First-principles data

Q: What does r2SCAN+D3(BJ) give for Mo4SSeTe6 (Pm) (under uniaxial strain of -0.5% in the [010] direction)?
A: The conduction-band effective mass is 0.83 m_0.

Q: What does vdW-DF give for SnSi3O8 (P2/m) (under uniaxial strain of +1.5% in the [001] direction)?
A: The conduction-band effective mass is 0.48 m_0.

Q: What does hybrid DFT (HSE06) give for Ba2LaPaO6 (Fm-3m)?
A: The calculated Eg^dir is 4.941 eV.

Task: estimate the DFT-PBEsol result for BaFeO3 (P63/mmc) (shear strain of +6.75% between the [1-100] and [11-20] directions).
Answer: net magnetic moment μ 0.40 μB/atom
As measured, unstrained BaFeO3 (cubic perovskite, Pm-3m) has a saturation moment per atom of 0.7 μB (powder, in a saturating field, magnetisation).